Computed values

cubic Rh$_2$AgSn (#225); r²SCAN; V/N 15.9 Å³ per atom
rhombohedral ordered GaP$_{0.4}$As$_{0.4}$Sb$_{0.2}$ (#160), -0.5% biaxial strain parallel to (10$\bar{1}$0); PET-OMAD-S (machine-learned potential); V/N 22.5 Å³ per atom
monoclinic ordered Zr$_{0.5}$Ti$_{0.5}$Ge (#10); HSE; V/N 17.5 Å³ per atom
tetragonal ordered InAs$_{0.5}$Sb$_{0.5}$ (#115); PET-OMAD-S (machine-learned potential); V/N 31.4 Å³ per atom
orthorhombic Ga$_2$SeTe$_2$ (#44), +3% biaxial strain parallel to (001); MACE-MPA-0 (machine-learned potential); V/N 31.5 Å³ per atom
tetragonal Mg$_2$AgAlSe$_4$ (#121), +0.8% biaxial strain parallel to (001); r²SCAN; V/N 25.6 Å³ per atom
tetragonal Ba$_2$IrO$_4$ (#139), -1% biaxial strain parallel to (110); SG4; V/N 14.8 Å³ per atom
trigonal RbNaAsH (#156); GGA-PBEsol; V/N 25.6 Å³ per atom
rhombohedral ordered Ge$_{0.2}$Si$_{0.8}$ (#166); PET-OMat-S (machine-learned potential); V/N 21.0 Å³ per atom
LiLa2AuO2Se2 (P-4m2); r²SCAN; V/N 19.4 Å³ per atom
orthorhombic AlBNAs (#38); r2SCAN+rVV10; V/N 16.2 Å³ per atom
monoclinic CuGaSeTe (#9); HISS; V/N 24.4 Å³ per atom
Ba2HfZrO6 (Fm-3m), at 5 GPa; r²SCAN; V/N 14.3 Å³ per atom
KF2 (I4/mmm); HSE; V/N 17.2 Å³ per atom
NaCaP (F-43m); MS2; V/N 25.6 Å³ per atom
rhombohedral Ga$_5$N$_2$As$_3$ (#160), under 12 GPa; PBE0+SOC; V/N 16.2 Å³ per atom
orthorhombic Zr$_2$Ni$_2$Sn (#65); PET-OMat-S (machine-learned potential); V/N 17.7 Å³ per atom [measured: Zr2Ni2Sn (P4/mbm): volume 17.05 Å³/atom (diffraction)]
tetragonal Mg$_2$AgInSe$_4$ (#121), under 4 GPa; GGA-PBEsol; V/N 24.9 Å³ per atom
MgCdPbZnSe4 (I-4); HSE; V/N 29.0 Å³ per atom
CsCl-type CaO; r²SCAN; V/N 12.2 Å³ per atom [measured: CaO (Fm-3m): volume 13.95 Å³/atom (298 K, diffraction)]
TaNb2Mo (Immm); GGA-PBEsol; V/N 16.9 Å³ per atom
Zn4Si (Im-3m); GGA-PBEsol; V/N 17.4 Å³ per atom
cubic NiAu$_3$In$_8$ (#221); r²SCAN; V/N 22.5 Å³ per atom
BeCuAuSiSe4 (I-4); optPBE-vdW; V/N 21.9 Å³ per atom
Pb2Ti3O8 (C2/m); SevenNet-l3i5 (machine-learned potential); V/N 14.2 Å³ per atom
tetragonal SrIn$_4$ (#139); r2SCAN+SOC; V/N 29.1 Å³ per atom
monoclinic Y$_{10}$PN (#10); HISS; V/N 29.7 Å³ per atom
monoclinic Ca$_4$H$_6$BrCl (#12), -0.75% biaxial strain parallel to (010); r2SCAN+D3(BJ); V/N 14.0 Å³ per atom
InBi2O4Br (P4/mmm); DFT-LDA; V/N 16.4 Å³ per atom
D019 WCo3 (P63/mmc), -1% uniaxial strain along [0001]; EAM (force field); V/N 12.1 Å³ per atom [measured: unstrained WCo3 (P63/mmc): volume 11.69 Å³/atom (diffraction)]
tetragonal Rb$_2$RuO$_2$Cl$_4$ (#139); MACE-MPA-0 (machine-learned potential); V/N 30.4 Å³ per atom
tetragonal ordered Sr$_{0.5}$Ca$_{0.5}$F$_2$ (#141); r2SCANh; V/N 14.7 Å³ per atom